Computed values

Formula & Space group & Case & Theory & Remark & Result & experiment \\
\hline
CsCl-type ScAg & - & +3% axial strain along [001] at fixed cross-section & PBEsol & - & resistivity at 300 K 23.5 μΩ cm & - \\
GaAl2PAs2 & #8 & - & PBEsol & - & energy of formation -0.43 eV per atom & - \\
wurtzite InN & P63mc & +1% uniaxial strain along [0001] & HSE06 & - & theoretical smallest direct gap 0.670 eV & unstrained InN (P63mc): band gap = 0.7 eV (approximate) \\
AlBN2 & #115 & - & PET-MAD-S 1.6 (machine-learned potential) & doubtful: the cell and its end members may not have kept one structure & energy of mixing from BN and AlN in the F-43m structure 352.6 meV/atom & - \\
antifluorite dipotassium selenide & - & - & PBEsol & without LO-TO splitting & top optical phonon 122 cm⁻¹ & - \\
NiCu3 & #187 & - & PBEsol & - & density of states within about 0.2 eV of the Fermi level 0.515 states/eV per atom; mean Fermi velocity 5.417 10⁵ m/s; Drude plasma energy (mean over directions) 6.388 eV; Drude plasma energy (in the basal plane) 6.716 eV; Drude plasma energy (along c) 5.675 eV; resistivity times mean free path, ρλ (mean over directions) 7.241 10⁻¹⁶ Ω m² & - \\
Ca2ZnN2 & #139 & - & GLLB-SC & - & hole mass (harmonic mean over directions) 1.233 m_e & - \\
B1 titanium(IV) carbide & - & - & PBE & - & density of states within about 0.2 eV of the Fermi level 0.148 states/eV per atom & - \\
K4ZnAs2 & #166 & at 0.5 GPa & PBEsol & - & mean electron mass 0.24 electron masses & - \\
NiCuSn & #107 & - & BLYP & - & volume 16.2 Å³ per atom & - \\
hcp elemental cadmium & - & - & PBEsol & - & lattice constant a 2.965 Å; lattice constant c 5.486 Å; density 8.937 g/cm³; mean distance to the nearest neighbour 2.965 Å; shortest distance from Cd to its first shell of neighbours 2.965 Å; longest distance from Cd to its first shell of neighbours 3.233 Å & a = 2.973, c = 5.618 Å (hcp, 300 K), density = 8.64 g/cm³ (distorted hcp) \\
VNb2CN2 & I4/mmm & on the lattice of ZrNb2CN2 & LDA & - & density of states within about 0.2 eV of the Fermi level 0.599 states/eV per atom & - \\
Cs2AgYCl6 & #225 & keeping the Cs2AgSbCl6 lattice & PBE0@PBE & - & theoretical band gap 6.23 eV & - \\
MoZrTiN3 & I4mm & - & PET-OMAD-S (machine-learned potential) & - & bulk modulus 246 GPa & - \\
NbSiAs & #129 & - & PBE & - & volume 16.4 Å³ per atom & volume = 16.04 Å³/atom (diffraction) \\
CuAu-ordered GaAlAs2 & P-4m2 & - & PBEsol on HSE06 bands + SOC & - & hole mobility at 300 K (in the basal plane) 222.1 cm²/(V s); hole mobility at 300 K (along c) 227.6 cm²/(V s); hole mobility at 300 K (along the stress) 227.6 cm²/(V s); hole mobility at 300 K (across the stress, on average) 222.1 cm²/(V s) & - \\